Calculated properties

SCAN gives α-germanium telluride a theoretical band gap of 0.4 eV. In the lab, it shows an optical gap of 0.8 eV (crystalline, approximate absorption edge, probably Burstein-shifted above the true gap).

r2SCAN gives Fe2As (P4/nmm) (remark: doubtful: it includes the strain energy of another functional's geometry) a formation energy of 0.0 eV/atom.

RPBE gives willemite-II silicon nitride a theoretical minimum direct band gap of 4.264 eV. When Si3N4 (c (cubic), Fd-3m) is measured, the band gap is 4.8 eV.

r2SCAN predicts that 2H-gallium phosphide has a unit-cell edge length a of 3.842 Å, a lattice constant c of 6.337 Å, a D_calc of 4.128 g/cm³, a nearest-neighbor distance averaged over all atoms of 2.358 Å, a minimum distance from Ga to its nearest neighbors of 2.358 Å and a maximum first-shell Ga–neighbour separation r_max of 2.369 Å. Experiment gives GaP (F-43m) a density of 4.13 g/cm³ (theoretical density). Experiment gives GaP (P63mc) a = 3.842, c = 6.335 Å (nanostructure, synchrotron X-ray diffraction).

PBEsol predicts that GaAlS3 (Cm, No. 8) has a theoretical minimum direct band gap of 1.298 eV.

vdW-DF2 predicts that Au5Sb (R32, No. 155) has a bulk modulus K of 89 GPa.

PET-OMAD-S (machine-learned potential) gives In5P2AsN2 (Cm, No. 8) a formation energy of 0.0 eV/atom.

PBE+D3(BJ) gives orthorhombic silicon diselenide (remark: without LO-TO splitting) a top zone-centre optical mode of 492 1/cm. Experiment gives it a highest zone-centre phonon of 515 cm⁻¹ (bulk chain structure of edge-sharing tetrahedra, Raman).

PBE+D3(BJ) gives Hf2TiSe6 (P-3m1, No. 164) (+1.6% biaxial strain in the (11-20) plane) a unit-cell edge length a of 3.685 Å, a lattice constant c of 18.24 Å, a D_calc of 6.873 g/cm³, a nearest-neighbor distance averaged over all atoms of 2.630 Å, a minimum distance from Se to its nearest neighbors of 2.580 Å and a maximum first-shell Se–neighbour separation r_max of 2.668 Å.

PET-OMAD-S (machine-learned potential) gives AgLi3H8N4 (I-4, No. 82) a lowest optical phonon frequency at Γ (imaginary shown as negative) of 54.46 1/cm.

r2SCAN gives gallium antimonide a mean atomic volume of 29 Å³/atom.

LDA gives MgCdZn3S5 (R3m, No. 160) a mean atomic volume of 20 Å³/atom.

optB86b-vdW gives silicon carbide (R3m, No. 160) a theoretical band gap of 0.0 eV. Measurements on SiC (8H, P63mc) find a band gap of 2.86 eV (indirect, exciton gap).

r2SCAN gives rock-salt hafnium nitride a mean atomic volume of 11 Å³/atom. In the lab, it shows a volume of 11.53 Å³/atom (diffraction).

PBEsol gives PbSn3O8 (Cmmm) a unit-cell edge length a of 6.811 Å, a lattice parameter b of 6.831 Å, a lattice constant c of 6.522 Å, a D_calc of 7.566 g/cm³ and a nearest-neighbor distance averaged over all atoms of 2.076 Å.

r2SCAN gives Pb2TiSnO6 (P4/mmm, No. 123) a theoretical minimum direct band gap of 2.208 eV.